crystal; symmetry; theory; remark; magnetic moment [μB per atom]; observed
ZnBe₃O₄ (zinc beryllium oxide); I-42m, no. 121; DFT-r2SCAN; -; 0.00; -
Cs₂TcCl₆ (cesium technetium chloride); Fm-3m, no. 225; DFT-r2SCAN; -; 0.00; -
ZrNiH; Cmcm; DFT-r2SCAN; -; 0.00; -
In2Nb3S6; P-62m; DFT-r2SCAN; the magnetic order is undecided; 0.05; -
La₄Se₂Br₃; P-3m1, no. 164; r²SCAN+rVV10; -; 0.00; -
La5Ag3; P4/mmm; DFT-r2SCAN; the magnetic order is undecided; 0.00; -
TaB (tantalum boride); Cmcm, no. 63; DFT-r2SCAN; -; 0.00; -
KAuO₂ (potassium gold oxide); Pmmm, no. 47; DFT-r2SCAN; -; 0.00; -
corundum-type Ga₂O₃; -; DFT-HSE06; -; 0.00; -
ordered Zr₀.₇₅Ti₀.₂₅N; R-3m, no. 166; DFT-r2SCAN; -; 0.00; -
Fe4O5; Cmcm; r²SCAN+U; -; 0.00; -
Sr2NiZn; R3m; r²SCAN+rVV10; -; 0.00; -
Cr₃Se₈ (chromium selenide); R-3, no. 148; DFT-r2SCAN; -; 0.73; -
PrFeO3; Pnma; r²SCAN+U; 4f moments left out; 0.00; -
Rb₃AuPb₄ intermetallic; Pmmn, no. 59; DFT-r2SCAN; -; 0.00; -
ZrWN₂ (zirconium tungsten nitride); Pnma, no. 62; DFT-r2SCAN; -; 0.00; -
hexagonal InN; -; DFT-r2SCAN; -; 0.00; -
AlGeS; Cmcm, no. 63; DFT-r2SCAN; -; 0.00; -
Ti₆Ge₅ (titanium germanide); Ibam, no. 72; DFT-r2SCAN; -; 0.00; -
NiLiSbO₄; P4₁22, no. 91; r²SCAN+rVV10; -; 0.00; -
Al₄SiO₈; P2₁, no. 4; DFT-r2SCAN; -; 0.00; -
Mg₂BiN (magnesium bismuth nitride); Imma, no. 74; r²SCAN+rVV10; -; 0.00; -
Nb₂FeB₂ (niobium iron boride); P4/mbm, no. 127; DFT-r2SCAN; -; 0.00; -
V₅As₃ (vanadium arsenide); P6₃/mcm, no. 193; DFT-r2SCAN; the magnetic order is undecided; 0.00; -
BaLa2O4; Fd-3m; DFT-HSE06; -; 0.00; -
Cs₂TiS₃ (cesium titanium sulfide); Cmcm, no. 63; DFT-r2SCAN; -; 0.00; -
Gd₂Ge₂O₇; P1, no. 1; DFT-r2SCAN; the magnetic order is undecided; 0.00; -
Pd₁₃Ga₂ intermetallic; P-1, no. 2; DFT-r2SCAN; -; 0.00; -
GdNi₄Si (gadolinium nickel silicide); Cmmm, no. 65; DFT-r2SCAN; the magnetic order is undecided; 1.18; saturation moment per atom 1.2 μB (powder, 5 K, magnetisation in 50 kOe)
YMoC2; Pnma; DFT-PBEsol; -; 0.00; -
Fe₉Ti₇O₂₄ (iron titanium oxide); P1, no. 1; r²SCAN+U; the magnetic order is undecided; 0.70; -
Ti₈Nb intermetallic; C2/m, no. 12; DFT-r2SCAN; the magnetic order is undecided; 0.11; -